{"compound": "Y2CuAl3", "space_group": "P3m1", "method": "DFT-LDA", "computed electronic band gap [eV]": 0.0}
{"compound": "Cs3I5KRb", "space_group": "P4mm, tetragonal", "method": "G0W0 with spin-orbit coupling", "computed electronic band gap [eV]": 5.9}
{"compound": "Cu4NiY", "space_group": "P-6m2, hexagonal", "method": "r2SCAN+rVV10", "computed electronic band gap [eV]": 0.0}
{"compound": "HgRbScSe3", "space_group": "Cmcm, orthorhombic", "method": "r2SCAN+rVV10", "computed electronic band gap [eV]": 1.7}
{"compound": "CaSnSe2", "space_group": "R-3m", "method": "HSE06 hybrid DFT", "computed electronic band gap [eV]": 1.5}
{"compound": "Tl2Se3Cl2", "space_group": "C2", "method": "r2SCAN+rVV10", "computed electronic band gap [eV]": 1.9}
{"compound": "Cd2Cl2Se", "space_group": "P-3m1, trigonal", "method": "HSE06 hybrid DFT", "computed electronic band gap [eV]": 2.1}
{"compound": "ClInS", "space_group": "R3m, rhombohedral", "method": "HSE06 hybrid DFT", "computed electronic band gap [eV]": 3.4}
{"compound": "AlSiSr", "space_group": "P-6m2, hexagonal", "experiment": "AlSiSr (phase not stated): band gap 0 eV (a metal, no gap)", "method": "rev-vdW-DF2", "computed electronic band gap [eV]": 0.0}
{"compound": "AuCrS4", "space_group": "P2/m", "method": "HSE06 hybrid DFT", "computed electronic band gap [eV]": 0.8}
{"compound": "CCl2Nb2 MXene", "space_group": "P-3m1, trigonal", "experiment": "CCl2Nb2 (MXene): band gap 0 eV (a metal, no gap)", "method": "r2SCAN+rVV10", "computed electronic band gap [eV]": 0.0}
{"compound": "defect chalcopyrite HgGa2S4", "space_group": "I-4", "experiment": "band gap 2.84 eV", "method": "an optimally tuned hybrid with spin-orbit coupling", "computed electronic band gap [eV]": 3.0}
{"compound": "O6RbSb3Zn", "space_group": "P3, trigonal", "method": "GW (G0W0 from r2SCAN)", "computed electronic band gap [eV]": 3.6}
{"compound": "N2Zr3", "space_group": "Immm, orthorhombic", "method": "DFT (PBEsol)", "computed electronic band gap [eV]": 0.0}
{"compound": "RaCd2As2", "space_group": "I4/mmm", "method": "r2SCAN+rVV10", "computed electronic band gap [eV]": 0.4}
{"compound": "SrMgZn4P4", "space_group": "P-3m1", "method": "HSE06 hybrid DFT", "computed electronic band gap [eV]": 1.2}
{"compound": "PdAs2O6", "space_group": "P-31m", "method": "HSE06 hybrid DFT", "computed electronic band gap [eV]": 3.5}
{"compound": "Br5Cs3HK", "space_group": "P-62m, hexagonal", "method": "HSE06 hybrid DFT", "computed electronic band gap [eV]": 5.7}
{"compound": "SrAtF", "space_group": "P4/nmm", "method": "HSE06 hybrid DFT", "computed electronic band gap [eV]": 4.2}
{"compound": "S3SeSnSr2", "space_group": "Ama2, orthorhombic", "method": "DD-RSH-CAM with spin-orbit coupling", "computed electronic band gap [eV]": 4.1}
{"compound": "CsNbS2", "space_group": "R3m, rhombohedral", "method": "r2SCAN meta-GGA", "computed electronic band gap [eV]": 0.2}
{"compound": "dibarium nitride", "space_group": "R-3m, rhombohedral", "experiment": "band gap 0 eV (metallic, no gap)", "method": "r2SCAN meta-GGA", "computed electronic band gap [eV]": 0.0}
{"compound": "LiMn2CuAs2", "space_group": "Ibam", "method": "HSE06 hybrid DFT", "computed electronic band gap [eV]": 1.1}
{"compound": "antimony sulfochloride", "space_group": "Pnma, orthorhombic", "method": "HSE06 hybrid DFT", "computed electronic band gap [eV]": 2.3}